First-principles data

ZrTi2MoGe2 (space group P4mm) by PBEsol => cell volume per atom 16.2 Å³/atom
Ca2LaFeO6 (space group Fm-3m, no. 225) by MACE-MPA-0 (machine-learned potential) (remark: not the ground state) => cell volume per atom 13.9 Å³/atom
Ca3SeC3 (space group Cmmm, no. 65), uniaxial [010] strain of +0.5% by MS1 => cell volume per atom 21.7 Å³/atom
Pd5Hg (space group C2/m, no. 12) by HISS => cell volume per atom 15.7 Å³/atom
Li2GeSe2Te (space group Imm2), +3% biaxial strain in the (001) plane by PBEsol => cell volume per atom 25.6 Å³/atom
layered hexagonal MgMoN2 by SOGGA11 => cell volume per atom 9.6 Å³/atom [measured: volume = 9.68 Å³/atom (298 K, diffraction)]
GaAl2Ge (space group R3m) by r²SCAN+SOC => cell volume per atom 18.8 Å³/atom
LiTaTe2 (space group P63/mmc, no. 194) by MS-B86bl => cell volume per atom 22.6 Å³/atom
MgTi2C (space group R3m) by rMS-RPBEl => cell volume per atom 15.7 Å³/atom
InSn (space group P-1) by PBEsol => cell volume per atom 26.1 Å³/atom
strontium scandate (space group Ama2, no. 40) by r2SCAN => cell volume per atom 17.0 Å³/atom
In3GaNSb3 (space group Pm, no. 6) by PET-OMat-S (machine-learned potential) => cell volume per atom 29.0 Å³/atom